DFT results

Q: What does r²SCAN give for CuAlTe2 (I-42d) (-0.8% biaxial strain in the (001) plane)?
A: The calculated band gap is 1.7 eV.
As measured, unstrained CuAlTe2 (I-42d) has a band gap of 2.06 eV.

Q: What does r²SCAN give for TaAs2 (P-1)?
A: The volume is 18 Å³ per atom.

Q: What does TPSS give for Pd3In (Pm-3m) (+2% uniaxial strain along [001])?
A: The density of states within about 0.2 eV of the Fermi level is 0.811 states/eV per atom, the mean Fermi velocity is 3.556 10⁵ m/s, the energy relative to the unstrained cell is 1.010 meV/atom and the uniaxial stress, positive in tension is 1.240 GPa.

Q: What does HSE give for PdNi3Si4 (Amm2) (remark: doubtful: it includes the strain energy of another functional's geometry)?
A: The energy of formation is -0.5 eV per atom.

Task: estimate the GGA-PBEsol result for BaSiN2 (I-42d).
Answer: energy of formation -1.2 eV per atom

Q: What does MACE-MPA-0 (machine-learned potential) give for GeSb3 (R-3m)?
A: The energy of formation is 0.1 eV per atom.

Q: What does AM05 give for Ir2Si (Fm-3m)?
A: The energy of formation is -0.5 eV per atom.

Q: What does r²SCAN give for CsKCa2Sb2 (P4mm)?
A: The calculated smallest direct gap is 1.859 eV.

Task: estimate the MACE-MPA-0 (machine-learned potential) result for CoAu3 (P4/mmm) (remark: not the ground state).
Answer: elastic constant C44 43.17 GPa, Poisson's ratio (Hill average) 0.397, longitudinal speed of sound in a polycrystal 3.371 km/s, transverse speed of sound in a polycrystal 1.392 km/s and elastic Debye temperature 184.5 K

Q: What does HSE03 give for Mn2FePb (F-43m) (remark: not the ground state)?
A: The net moment is 2.9 μB per atom.

Q: What does GGA-PBEsol give for W2IrRu (Cmmm)?
A: The lowest optical phonon at the zone centre (negative if imaginary) is 81.28 cm⁻¹, the electron-phonon coupling constant λ is 0.573 and the electrons' mean free path at 300 K is 6.357 nm.

Task: estimate the SevenNet-0+D3(BJ) (machine-learned potential) result for Ag2Al2SeS3 (C2).
Answer: elastic Debye temperature 229.1 K

Q: What does r²SCAN give for NaLiCdTiO4 (I-4) (+3% biaxial strain in the (001) plane, other dimensions held)?
A: The static permittivity is 9.

Task: estimate the GGA-PBEsol result for HfGe3O8 (Pm).
Answer: density 5.225 g/cm³, mean distance to the nearest neighbour 1.810 Å, lattice constant a 5.229 Å, lattice constant b 3.783 Å, lattice constant c 8.424 Å and β of the conventional cell 90.42 °

Task: estimate the LDA (VWN) result for PdInSb (Fmmm).
Answer: density of states within about 0.2 eV of the Fermi level 0.360 states/eV per atom

Task: estimate the r²SCAN result for Ga6PAs5 (P3m1).
Answer: lattice constant a 3.968 Å, lattice constant c 19.64 Å, density 5.109 g/cm³ and mean distance to the nearest neighbour 2.427 Å

Task: estimate the r²SCAN result for ZnTlAlSe3Te (P1) (-1% biaxial strain in the (001) plane).
Answer: lowest optical phonon at the zone centre (negative if imaginary) 55.73 cm⁻¹

Task: estimate the PET-MAD-S 1.6 (machine-learned potential) result for Mo2B (P-31m).
Answer: shear modulus (Hill average) 140.1 GPa, Young's modulus (Hill average) 354.2 GPa, elastic constant C11 385.0 GPa, elastic constant C12 147.8 GPa, elastic constant C13 188.1 GPa and elastic constant C33 457.2 GPa

Task: estimate the r²SCAN result for Ba4Zn (I4/mmm).
Answer: density of states within about 0.2 eV of the Fermi level 1.418 states/eV per atom, shear modulus (Hill average) 6.76 GPa, Young's modulus (Hill average) 16.85 GPa, elastic constant C11 28.06 GPa, elastic constant C12 1.70 GPa and elastic constant C13 5.64 GPa

Task: estimate the r²SCAN result for anatase HfO2 (I41/amd).
Answer: density 8.317 g/cm³, mean distance to the nearest neighbour 2.059 Å, lattice constant a 3.993 Å, lattice constant c 10.54 Å and shortest distance from Hf to another atom 2.059 Å
In experiments on HfO2 (phase not stated), the density is 10.108 g/cm³ (X-ray diffraction).

Task: estimate the GGA-PBEsol result for Cs2LiIrCl6 (Fm-3m).
Answer: volume 25 Å³ per atom

Task: estimate the r2SCAN+SOC result for V5MoSi2 (P-4m2).
Answer: volume 13 Å³ per atom

Task: estimate the GGA-PBEsol result for Mg3CdRh4Ge2 (Cm).
Answer: volume 17 Å³ per atom

Task: estimate the BEEF-vdW result for Zr5W (C2/m).
Answer: density of states within about 0.2 eV of the Fermi level 1.380 states/eV per atom